DFT results

At the DFT-PBE level, Hf2Sb [P4/nmm] shows a volume of 22.2 Å³/atom.
According to PET-OMat-S (machine-learned potential), PbSO3 [P21/m] has a volume of 15.4 Å³/atom. Measurements on PbSO3 (P21/m) find a volume of 14.77 Å³/atom (diffraction).
At the DFT-PBEsol level, BrCl₂CsPb perovskite [P4/mmm] (uniaxial strain ∥ [001]: +2.25%) shows a volume of 37.9 Å³/atom.
According to DFT-PBE, ordered Ba₀.₅Sr₀.₅ZrTe₃ [P-6m2] has a volume of 34.3 Å³/atom.
According to MS2, Al₄Ni [C2/m] has a volume of 14.6 Å³/atom.
At the DFT-PBEsol level, Al₂GaSb₃ [P3m1] shows a volume of 29.1 Å³/atom.
According to GFN1-xTB (tight binding), ordered Ga₀.₈₇₅Al₀.₁₂₅P₀.₃₇₅As₀.₆₂₅ [Pm] ((001)-plane biaxial strain: +2%) has a volume of 23.8 Å³/atom.
According to DFT-PBEsol, ordered NbAs₀.₅P₀.₅ [Imm2] ((001)-plane biaxial strain: -2.25%) has a volume of 16.0 Å³/atom.
According to MACE-MPA-0 (machine-learned potential), Pt₇Si₄ [Imm2] (under an applied pressure of 2 GPa) has a volume of 14.8 Å³/atom.
According to DFT-r2SCAN, ordered ScTa₀.₅Nb₀.₅O₄ [C2] has a volume of 11.0 Å³/atom.
At the r²SCAN+rVV10 level, GaP [P-6m2] shows a volume of 23.2 Å³/atom. As measured, GaP (F-43m) has a volume of 20.24 Å³/atom (diffraction).
According to DFT (LDA), Cr₂N₃V [P-6m2] has a volume of 7.8 Å³/atom.
At the SevenNet-0 (machine-learned potential) level, IrRu₆ [P-3m1] ((10-10)-plane biaxial strain: +0.8%) shows a volume of 14.1 Å³/atom.
According to MACE-MPA-0 (machine-learned potential), RuCoPtSi6 [Fmm2] has a volume of 14.7 Å³/atom.
According to WC, ordered Al₁.₅Ga₀.₅S₃ [R3] has a volume of 17.6 Å³/atom.
According to DFT-PBEsol, K4HgCS [R3m] (-2% biaxial strain in the (0001) plane) has a volume of 28.9 Å³/atom.
At the DFT-PBE level, ordered Mg₀.₂₅Cd₀.₅Zn₀.₂₅O [P3m1] shows a volume of 14.5 Å³/atom.
At the DFT-r2SCAN level, ordered Ba₀.₅Sr₀.₅PtO₃ [P-6m2] (under an applied pressure of 2.5 GPa) shows a volume of 14.4 Å³/atom.
According to PET-OMAD-S (machine-learned potential), GaAlP2 [P3m1] has a volume of 20.3 Å³/atom.
According to PET-OMat-S (machine-learned potential), ordered Sc₀.₇₅In₀.₂₅N [C2/c] has a volume of 11.9 Å³/atom.
According to PET-OMat-S+D3(BJ) (machine-learned potential), CoNbSn [F-43m] has a volume of 17.2 Å³/atom. In experiments on it, the volume is 17.53 Å³/atom (diffraction).
At the RPBE level, Ge₂PbSi [Pmm2] shows a volume of 28.0 Å³/atom.
At the DFT-PBEsol level, Hg4S2SeTe [P3m1] (P3m1 order with 10% unlike pairs) shows a volume of 28.6 Å³/atom.
At the PET-OMAD-S (machine-learned potential) level, ordered Ba₀.₅Sr₀.₅TiO₃ [Pm] ((100)-plane biaxial strain: +0.8%) shows a volume of 12.3 Å³/atom.
At the DFT-PBEsol level, HfN₂Ta [P-6m2] (uniaxial strain ∥ [0001]: +1%) shows a volume of 10.9 Å³/atom.
According to DFT-PBE, Ir₁₁Ni [P-6m2] (uniaxial strain ∥ [1-100]: +1.2%) has a volume of 14.4 Å³/atom.
According to GFN1-xTB (tight binding), RhRu₁₁ [Pmm2] has a volume of 14.1 Å³/atom.
At the DFT-PBEsol level, Al₂TiV [P4/mmm] shows a volume of 14.8 Å³/atom.
According to DFT-PBEsol, MoNb [Cmmm] ((100)-plane biaxial strain: +3%) has a volume of 16.9 Å³/atom.
According to GFN1-xTB (tight binding), fluorite-type CoSi2 [Fm-3m] (+0.8% biaxial strain in the (110) plane) has a volume of 13.8 Å³/atom. As measured, unstrained CoSi2 (Fm-3m) has a volume of 12.87 Å³/atom (diffraction).
At the TPSS level, tetragonal zirconium trialuminide shows a volume of 17.2 Å³/atom. As measured, it has a volume of 17.28 Å³/atom (diffraction).
According to DFT-PBE, C15 Zn₂Zr [Fd-3m] has a volume of 16.9 Å³/atom. When Zn2Zr (Fd-3m) is measured, the volume is 16.86 Å³/atom (diffraction).